Calculated properties

| Formula | Symmetry | System | experiment | Functional | Calculated bandgap energy [eV] |
|---|---|---|---|---|---|
| MgLa2GeO6 | R-3 | - | - | GW (G0W0 from HSE06) | 6.7 |
| Pd3Si4 | R-3m | - | - | vdW-DF-cx | 0.0 |
| C13H6F3I2N | P212121 | - | - | B1WC | 3.4 |
| Ga4AlP2As3 | Imm2 | - | - | r²SCAN | 1.6 |
| V2Ru3Ir3 | R-3m | applied [0001]–[11-20] shear of +1.8% | - | r²SCAN | 0.0 |
| Fe10CoPd | C2/m | - | - | r²SCAN | 0.0 |
| Cr2OTeI2 | Pmmn | at a pressure of 1 GPa | - | rVV10 | 0.0 |
| Mg2Pt2ZnIn | P-4m2 | at a pressure of 2 GPa | - | r2SCAN+D3(BJ)-ATM | 0.0 |
| TiSSe | - | nanosheet, +4% in-plane uniaxial strain perpendicular to the shortest lattice vector, other dimensions fixed | - | HSE06 | 0.2 |
| Na5CuN2 | I4/mmm | uniaxial strain ε = +0.5% along [001] | - | PBEsol | 0.0 |
| Li3LaAs2 | P-3m1 | - | - | HSE12 | 1.0 |
| ScNbO4 (scandium niobate) | P-4m2 | - | ScNbO4 (monoclinic wolframite-type, P2/c): band gap 4.8 eV (powder, UV-vis diffuse reflectance) | HSE06 | 3.3 |
| wurtzstannite CZTS | - | - | - | HSE12s | 1.5 |
| C6H11NSe5 | P1 | at a pressure of 6 GPa | - | rVV10 | 1.0 |
| NiGe2 (nickel digermanide) | Cmce | applied [100]–[010] shear of +1.5% | - | vdW-DF-cx | 0.0 |
| Sr2Pt3LiAs4 | P-4m2 | - | - | HSEsol | 0.0 |
| Cs2Na2NiPdSe4 | Pmm2 | - | - | CAM-B3LYP | 3.9 |
| NbOBr2I | C2 | - | - | HSE06+D3(BJ) | 2.0 |
| Ba5SnS6 | C2/m | +1.5% biaxial strain in the (100) plane | - | AM05 | 2.2 |
| BaSr3Pt4Te4 | C2/m | -0.5% uniaxial strain along [010] | - | HSE06 | 0.0 |
| Ti2Pd3Au4 | C2/m | on the lattice of Hf2Pd3Au4 | - | HSE06 | 0.0 |
| Ge2S3H2 | R-3 | at a pressure of 6 GPa | - | TASK | 2.7 |
| P2O3 (phosphorus trioxide) | P2_1/m | - | - | r2SCAN+D4 | 3.9 |
| Al2GaP2As | I4mm | - | - | rMS-RPBEl | 0.0 |
| CdHg5S2Se4 | P1 | - | - | HSE06 | 0.3 |
| beta-PbO2 | P42/mnm | - | optical gap 1.7 eV (β) | MVS | 0.0 |
| C2Si3 | Imma | at a pressure of 3 GPa | - | PBEsol | 0.0 |
| C6H7N3O3 | P2_1/c | - | - | RS-DDH | 5.8 |
| Ga4PBi3 | R3m | - | - | optB88-vdW | 0.0 |
| Cd3Hg5O8 | P1 | at a pressure of 8 GPa | - | rev-vdW-DF2 | 0.6 |
| Ga2TeS | R3m | under uniaxial strain of -3% in the [1-100] direction, other dimensions fixed | - | HSE06+D3 | 1.3 |
| CdHg4SeTe4 | Imm2 | - | - | r2SCANh | 0.2 |